Simulation summary

PBEsol gives monoclinic ordered BeHf0.25Ti0.75Si (P2/m, no. 10) (+4.5% shear strain between [010] and [001]) an electronic density of states near the Fermi level (within about 0.4 eV) of 0.278 states/eV per atom, an energy difference ΔE with respect to the unstrained lattice of 10.77 meV/atom and a shear stress component of 5.994 GPa.

PET-OMat-S (machine-learned potential) gives monoclinic TaSbO5 (Pm, no. 6) a lowest zone-center optical phonon frequency (negative if imaginary) of 58.68 cm⁻¹.

HSE06 gives trigonal V3S4Se2 (P-3m1, no. 164) a calculated E_gap of 0.0 eV.

PBE gives vacancy-ordered double perovskite Cs2SnCl6 (-3% biaxial strain in the (110) plane) an average volume per atom of 33 Å³ per atom. In the lab, unstrained Cs2SnCl6 (Fm-3m) shows a volume of 30.77 Å³/atom (diffraction).

BLYP predicts that hexagonal ZrRuC (P-62m, no. 189) (-2.4% biaxial strain in the (11-20) plane) has an electronic density of states near the Fermi level (within about 0.2 eV) of 0.531 states/eV per atom, an energy difference ΔE with respect to the unstrained lattice of 18.38 meV/atom and an avg. in-plane stress (+ = tension) of -9.002 GPa.

MACE-MPA-0 (machine-learned potential) predicts that GeSi5N8 (Pm) (-1.5% biaxial strain in the (001) plane) has an average volume per atom of 11 Å³ per atom.

PBE gives monoclinic ordered In0.5Sc0.25Al0.25N (Cm, no. 8) a mean Sc-site bond distance (CN = 4) of 2.101 Å.

PBE gives Co21B6Ge2 (Fm-3m) a magnetic moment per atom of 0.7 μB per atom. Measurements on it find a saturation moment per atom of 0.406 μB (tau (Cr23C6 type), per Co atom, extrapolated to 0 K and infinite field).

PBEsol predicts that tetragonal Mg2PtAg (P4/mmm, no. 123) (+1.8% shear strain between [100] and [001]) has an electronic density of states near the Fermi level (within about 0.2 eV) of 0.331 states/eV per atom, a mean magnitude of the group velocity on the Fermi surface of 7.943 10⁵ m/s and a shear stress component of 1.295 GPa.

PBE predicts that thortveitite-type Mg2As2O7 (C2/m) (+2% uniaxial strain along [100]) (remark: doubtful) has a mh* (harmonic average over directions) of 2.750 mₑ.

LDA gives zinc-blende GaN an effective mass of electrons of 0.17 mₑ. In the lab, GaN (F-43m) shows an electron mass of 0.15 m_e (zincblende).

PBE0 predicts that rhombohedral ordered Mg0.75Zn0.25O (R-3m, no. 166) has a calculated direct band gap of 6.215 eV.

PBEsol gives monoclinic Ga2NP (Pm, no. 6) (+1% biaxial strain in the (100) plane) an energy difference ΔE with respect to the unstrained lattice of 2.264 meV/atom and an avg. in-plane stress (+ = tension) of 2.376 GPa.

PBE gives trigonal Y2AlN3 (P-3m1, no. 164) (at 8 GPa) an effective mass of electrons of 0.26 mₑ.

HSE06@PBE gives monoclinic Mg2GeHfO6 (Cc, no. 9) a calculated E_gap of 5.0 eV.

RPBE gives hexagonal W5MoN6 (P-6m2, no. 187) (at 10 GPa) an electronic density of states near the Fermi level (within about 0.4 eV) of 0.515 states/eV per atom.

GFN1-xTB (tight binding) predicts that trigonal ordered Sn0.375Ge0.625 (P3m1, no. 156) (-0.5% biaxial strain in the (0001) plane) has an energy difference ΔE with respect to the unstrained lattice of 0.209 meV/atom and an avg. in-plane stress (+ = tension) of -0.169 GPa.

r2SCAN+D3(BJ) gives tetragonal MgSnO2 (P4mm, no. 99) (at 4 GPa) a mh* (harmonic average over directions) of 0.851 mₑ.

LDA gives hexagonal MoPBr (P-6m2, no. 187) (at 6 GPa) an electronic density of states near the Fermi level (within about 0.2 eV) of 0.744 states/eV per atom.

r2SCAN+rVV10 predicts that SnGe4SeTe4 (Cm) (-3% biaxial strain in the (100) plane) has an energy difference ΔE with respect to the unstrained lattice of 6.691 meV/atom and an avg. in-plane stress (+ = tension) of -0.803 GPa.

LAK gives ThZn2 (P6/mmm) an electronic density of states near the Fermi level (within about 0.2 eV) of 1.020 states/eV per atom.

Stillinger-Weber (force field) predicts that tetragonal ordered ZnSe0.5Te0.5 (P-4m2, no. 115) (-1% uniaxial strain along [110]) has an energy difference ΔE with respect to the unstrained lattice of 0.553 meV/atom and a uniaxial stress σ (positive in tension) of -0.677 GPa.

PBEsol predicts that rhombohedral Cu7Al (R-3m, no. 166) (-2.4% biaxial strain in the (11-20) plane) has an electronic density of states near the Fermi level (within about 0.2 eV) of 0.295 states/eV per atom, an energy difference ΔE with respect to the unstrained lattice of 10.92 meV/atom and an avg. in-plane stress (+ = tension) of -6.064 GPa.

PBE gives monoclinic ordered Ge0.75Si0.25O2 (P2/m, no. 10) (+1.6% uniaxial strain along [001]) a longest Ge–X distance (X = first-shell neighbor) of 1.976 Å and a mean lateral strain ε_lat of -0.461 %.